Simulation summary

## LaY (space group #187), (0001) biaxial strain, ε = +3.6%
SCAN results
remark: doubtful
DOS near E_F (about ±0.2 eV): 1.863 states/eV per atom
energy difference ΔE with respect to the unstrained lattice: 14.56 meV per atom

## TaZrSi2 (space group #166), (0001) biaxial strain, ε = +1%
MACE-MPA-0 (machine-learned potential) results
energy difference ΔE with respect to the unstrained lattice: 1.716 meV per atom
mean biaxial stress (tension positive): 1.512 GPa

## NaCaAlAs2 (space group #47)
PET-OMat-S (machine-learned potential) results
remark: doubtful: it relaxed to a cell whose proportions differ from the given one's by over 8%
lowest optical-branch frequency at the BZ center (negative for an imaginary mode): 82.18 cm-1

## Mo2SSe3 (space group P3m1)
PBE results
remark: doubtful: it includes the strain energy of another functional's geometry
E_f: -0.70 eV/atom

## HfZr2N3 (space group #139), (100) biaxial strain, ε = +1%
PBEsol results
c: 13.75 Å
density: 9.448 g/cm^3
mean nearest-neighbour distance: 2.255 Å
distance from nitrogen to the closest atom in its first coordination shell: 2.240 Å
distance from nitrogen to the furthest atom in its first coordination sphere: 2.324 Å
out-of-plane strain normal to (100): -0.672 %

## Ti3WSi8 (space group Cm)
PET-OMat-S (machine-learned potential) results
arithmetic mean of the Voigt and Reuss shear moduli: 81.27 GPa
Young's modulus (Voigt–Reuss–Hill average): 204.4 GPa

## NiPt (space group Imm2)
PBEsol results
E_f: -0.06 eV/atom
lab value: NiPt (P4/mmm): formation enthalpy -19 kJ/mol (298 K, calorimetry)

## B1 lead monotelluride, under 1.5 GPa
RPBE results
V/N: 35.1 A^3/atom
lab value: PbTe (Fm-3m) at ambient pressure: volume 33.60 Å³/atom (diffraction)

## V3WS8 (space group Imm2), on the lattice of Mo3WS8
PBE+D3(BJ) results
mean nearest-neighbour distance: 2.354 Å
average V-site bond length (6 nearest neighbors): 2.350 Å

## CaNiHg (space group #62)
PBE results
lattice parameter along the a axis: 7.227 Å
unit-cell edge length b: 4.239 Å
c: 8.216 Å

## MnBi2Se4 (space group #12), (001) biaxial strain, ε = -1%
PBEsol results
distance from manganese to the furthest atom in its first coordination sphere: 2.699 Å
out-of-plane strain normal to (001): 1.056 %

## Mn3AuZn4 (space group #65)
SevenNet-l3i5 (machine-learned potential) results
incompressibility: 92 GPa

## Cd2NF (space group #166), [0001] axis strained uniaxially by +1.5%
RPBE results
DOS near E_F (about ±0.2 eV): 0.132 states/eV per atom
energy difference ΔE with respect to the unstrained lattice: 0.709 meV per atom
uniaxial stress σ (positive in tension): 1.108 GPa

## CsAgO (space group I4/mmm), started as I4/mmm
PBEsol results
low-frequency dielectric constant: 7.6

## BaAl2HfO6 (space group R32), at 6 GPa
PBEsol results
effective mass of electrons: 0.53 m₀

## ordered In0.75Ga0.25Te0.5Se0.5 (space group #5), [001] axis strained uniaxially by -2.4%
r2SCAN results
lattice parameter along the a axis: 10.83 Å
unit-cell edge length b: 8.654 Å
c: 6.569 Å
density: 5.631 g/cm^3
mean nearest-neighbour distance: 2.702 Å
distance from indium to the closest atom in its first coordination shell: 2.606 Å

## TiTaVSi6 (space group #3), (001) biaxial strain, ε = -1%
r2SCAN results
lattice parameter along the a axis: 4.615 Å
unit-cell edge length b: 6.414 Å
c: 4.689 Å
density: 6.149 g/cm^3
mean nearest-neighbour distance: 2.494 Å
distance from tantalum to the closest atom in its first coordination shell: 2.571 Å

## TiAl2NbCo8 (space group #156)
LDA results
magnetic moment per atom: 0.27 μB/atom

## NbSnS2Se2 (space group #156), (0001) biaxial strain, ε = +0.8%
rev-vdW-DF2 results
out-of-plane strain normal to (0001): -0.564 %

## caesium silver bismuth bromide (space group #123)
PBE results
remark: doubtful: it includes the strain energy of another functional's geometry
E_f: -1.17 eV/atom

## FeNiB2 (space group #38), [100] axis strained uniaxially by +1.5%
PBE results
DOS near E_F (about ±0.2 eV): 0.404 states/eV per atom
mean magnitude of the group velocity on the Fermi surface: 3.343 10⁵ m/s
spin polarisation near the Fermi level: 9.71 %
largest local magnetic moment (spin contribution): 1.147 μB
energy difference ΔE with respect to the unstrained lattice: 1.740 meV per atom
uniaxial stress σ (positive in tension): 4.406 GPa

## zinc-blende MgSe (space group F-43m)
PET-OMAD-S+D3(BJ) (machine-learned potential) results
total energy with respect to the NaCl-type structure: 127.1 meV per atom

## MgSnO2 (space group #129)
r2SCAN results
hole effective mass m_h* harmonically averaged over directions: 0.912 m₀

## LuWAs3 (space group #167)
TPSS results
calculated energy band gap: 0.00 eV